First-principles data

| crystal | symmetry | system | theory | remark | result | experiment |
|---|---|---|---|---|---|---|
| SrAlVO$_{5}$ | C2/c | neutral vanadium-on-Sr antisite, 32-atom supercell, referenced to the pure elements | DFT-LDA | doubtful: it includes the strain energy of another functional's geometry | formation energy 5.21 eV | - |
| Hf$_{2}$TiInC | P2/m | Pb replacing In, substituted fraction x = 1/6 | MS1 | doubtful: it includes the strain energy of another functional's geometry | substitutional energy 0.56 eV | - |
| CsLiCd$_{3}$O$_{4}$ | Cm | - | hybrid DFT (HSE06) | - | computed smallest direct gap 2.317 eV | - |
| VSiSb | P4/nmm | Mo replacing vanadium, substituted fraction x = 1/8 | MS1 | - | substitutional energy 0.34 eV | - |
| Ir$_{2}$Co (100) surface | C2/m | 18.6-Å-thick slab | DFT (r2SCAN) | - | surface formation energy 2.96 J/m2 | - |
| beta-Mn-type Mo$_{3}$Al$_{2}$C (001) surface | - | 5.1-Å-thick slab | DFT (r2SCAN) | - | surface formation energy 2.62 J/m2 | - |
| ThSb | - | slab model of the (110) surface, around 11 Å in thickness | DFT (PBEsol) | - | DOS near E$_{F}$ (about ±0.2 eV) 0.900 states/eV per atom | - |
| Y$_{2}$PdAg | P4/mmm | neutral Pd-on-Y antisite, 32-atom supercell, referenced to the pure elements | hybrid DFT (HSE06) | doubtful: it includes the strain energy of another functional's geometry | formation energy -0.01 eV | - |
| MoPt$_{3}$ (110) surface | Pmmm | 6.8-Å-thick slab | DFT (r2SCAN) | - | DOS near E$_{F}$ (about ±0.2 eV) 0.803 states/eV per atom | - |
| mitrofanovite Pt$_{3}$Te$_{4}$ | R$\bar{3}$m | - | r2SCAN+rVV10 | - | DOS near E$_{F}$ (about ±0.4 eV) 0.316 states/eV per atom | - |
| Ga$_{12}$Sn$_{3}$Sb$_{6}$Te$_{2}$S | Fmm2 | - | DFT (PBEsol) | - | largest normal-mode wavenumber at the simulation cell's Brillouin-zone center 238.4 cm-1; excess enthalpy over a mechanical mixture of Fmm2 Ga$_{4}$SnSb$_{2}$Te and Fmm2 Ga$_{4}$SnSb$_{2}$S 2.833 meV per atom; ν$_{H}$ 0.267; longitudinal sound speed in the polycrystalline material 3.867 km s⁻¹; v$_{t}$ (polycrystal) 2.182 km s⁻¹; Debye temperature derived from elastic moduli 237.1 K | - |
| layered hexagonal MgMoN$_{2}$ | - | - | MACE-MPA-0 (machine-learned potential) | - | volume per atom 10.1 Å^3/atom | volume 9.68 Å³/atom (298 K, diffraction) |
| RhCo$_{2}$Ni$_{2}$Al$_{5}$ | P4/mmm | - | MACE-MPA-0 (machine-learned potential) | without LO-TO splitting | highest Γ-point phonon frequency 359 cm-1 | - |
| W3Ge | Pm-3n | neutral Ge vacancy, 32-atom cell | DFT (r2SCAN) | - | DOS near E$_{F}$ (about ±0.4 eV) 0.418 states/eV per atom | - |
| paramontroseite VO$_{2}$ | - | Bi replacing vanadium, substituted fraction x = 1/8 | HSE12s | doubtful: the cell isn't fully relaxed | DOS near E$_{F}$ (about ±0.4 eV) 0.000 states/eV per atom; total spin magnetic moment of the cell 6 μB; highest spin moment of any atom 0.882 μB | - |
| La$_{3}$Mn$_{2}$N$_{5}$ (100) surface | Immm | 3.6-Å-thick slab | BEEF-vdW | not the ground state | E$_{vac}$ − E$_{F}$ 2.30 eV | - |
| PbCdBr$_{2}$I$_{2}$ | C2/m | 2D slab, 2L | N12 | - | ionization potential (IP) 6.21 eV | - |
| Ir$_{4}$NbSn$_{7}$ | Immm | two dopants in close proximity | AM05 | - | DOS near E$_{F}$ (about ±0.4 eV) 0.385 states/eV per atom | - |
| Cu$_{2}$CdSiS$_{4}$ | Pmn2$_{1}$ | Ta replacing Cu, substituted fraction x = 1/8 | Hartree-Fock | doubtful | computed widest band gap in the vicinity of the Fermi level 5.002 eV | undoped Cu2CdSiS4 (wurtz-stannite, Pmn21): band gap 2.45 eV (300 K, indirect) |
| CaLaPt4 | F-43m | neutral Pt vacancy, 24-atom cell | DFT (r2SCAN) | - | DOS near E$_{F}$ (about ±0.4 eV) 0.561 states/eV per atom | - |
| Sc$_{2}$IrCoGa$_{4}$ (010) surface | Amm2 | 4.1-Å-thick slab | DFT (r2SCAN) | - | surface formation energy 1.69 J/m2 | - |
| Mo$_{2}$Ru$_{3}$Ni | P3m1 | - | r2SCAN+rVV10 | - | formation enthalpy 0.13 eV atom⁻¹ | - |
| AgIn$_{3}$ | Pm$\bar{3}$m | neutral In monovacancy (10-fold site), supercell size: 24 atoms, chemical potential limit: In-rich | DFT-LDA | doubtful: it includes the strain energy of another functional's geometry | formation energy 0.68 eV | - |
| NaInGe2O6 | C2/c | neutral Ge vacancy, 40-atom cell | hybrid DFT (HSE06) | - | computed widest band gap in the vicinity of the Fermi level 3.014 eV; computed ε(lowest unoccupied) − ε(highest occupied) 3.014 eV | - |
| tetragonal DyIr2Si2 | I4/mmm, #139 | - | DFT (r2SCAN) | - | DOS near E$_{F}$ (about ±0.4 eV) 0.501 states/eV per atom; electron spin polarization in an energy window around E$_{F}$ -43.98 %; highest spin moment of any atom 4.631 μB | ordered moment 10 μB (for Dy, neutron diffraction and Mössbauer study) |
| Cu2ZnSiS4 | Pmn21 | Ni substituting for Zn, 1 in 4 | DFT (PBEsol) | - | total spin magnetic moment of the cell 1.927 μB; highest spin moment of any atom 0.915 μB | - |
| Ta$_{2}$Co$_{3}$Sn (10$\bar{1}$0) surface | P6$_{3}$/mmc | 8.6-Å-thick slab | hybrid DFT (HSE06) | - | E$_{vac}$ − E$_{F}$ 4.60 eV | - |
| ZrTi4S10 | P-3m1 | - | r2SCAN0 | - | computed widest band gap in the vicinity of the Fermi level 1.635 eV; computed ε(lowest unoccupied) − ε(highest occupied) 1.635 eV | - |
| NiAgAl$_{2}$ (110) surface | P4/mmm | 10.2-Å-thick slab | DFT-LDA | - | E$_{vac}$ − E$_{F}$ 4.84 eV | - |
| LaRhPdSbAs (100) surface | P4/nmm | 17.9-Å-thick slab | HSE12 | - | computed energy band gap 0.00 eV | - |
| Sc$_{2}$VC$_{2}$ (010) surface | C2/c | 9.7-Å-thick slab | MACE-MPA-0 (machine-learned potential) | - | surface formation energy 1.74 J/m2 | - |
| MgLaIrGe$_{2}$ (100) surface | I$\bar{4}$m2 | 12.5-Å-thick slab | optB86b-vdW | - | E$_{vac}$ − E$_{F}$ 3.79 eV | - |